Simulation summary

formula; space group; theory; result; measured
Sr2La2MgMnO8; Pmm2, #25; HSE06; calculated lowest direct bandgap 3.80 eV; -
YVO3; Pnma, #62; r2SCANh; "calculated lowest direct bandgap 1.71 eV; density ρ 5.58 g/cm^3; energy above the lowest-energy combination of other phases -51 meV atom⁻¹"; optical gap = 1.6 eV (at a low temperature, by spectroscopic ellipsometry, on a single crystal)
ZrSi2O6; C2/c; HSE06; "calculated lowest direct bandgap 6.88 eV; calculated band-gap energy (incl. SOC) 6.79 eV"; -
LiCaCoF6; P-31c, #163; r2SCAN; calculated lowest direct bandgap 2.69 eV; -
AlSiCN; Pmc21; HSE06; calculated lowest direct bandgap 3.14 eV; -
AlSiS; R-3m, #166; HSE06; calculated lowest direct bandgap 2.13 eV; -
BaSn3S4; R-3m, #166; HSE06; calculated lowest direct bandgap 0.62 eV; -
Ba3Te4O11; P-1, #2; HSE06; calculated lowest direct bandgap 4.43 eV; -
Ba3Si2As4; C2/c, #15; HSE06; calculated lowest direct bandgap 1.45 eV; -
Ca2FePdO6; P21/c; HSE06; calculated lowest direct bandgap 0.48 eV; -
Ge5Se4S; R3m, #160; HSE06; calculated lowest direct bandgap 0.71 eV; -
β-GaO(OH); Pmn21; r2SCAN; calculated lowest direct bandgap 4.02 eV; GaO(OH) (Pnma): band gap = 4.9 eV (nanostructure, UV-vis absorption)
PbMg2F6; P4/mmm; HSE06; "calculated lowest direct bandgap 6.74 eV; calculated band-gap energy (incl. SOC) 6.12 eV"; -
YInS3; Pnma, #62; r2SCANh; "calculated lowest direct bandgap 2.73 eV; calculated band-gap energy (incl. SOC) 2.73 eV; density ρ 4.52 g/cm^3; energy above the lowest-energy combination of other phases 55 meV atom⁻¹"; -
Sr4V4O11; C2/m, #12; HSE06; "calculated lowest direct bandgap 1.58 eV; density ρ 5.18 g/cm^3; energy above the lowest-energy combination of other phases 37 meV atom⁻¹"; -
CuPt-ordered InGaP2; R3m, #160; HSE06; calculated lowest direct bandgap 1.54 eV; band gap = 1.8 eV (spontaneously ordered sample, approximate value)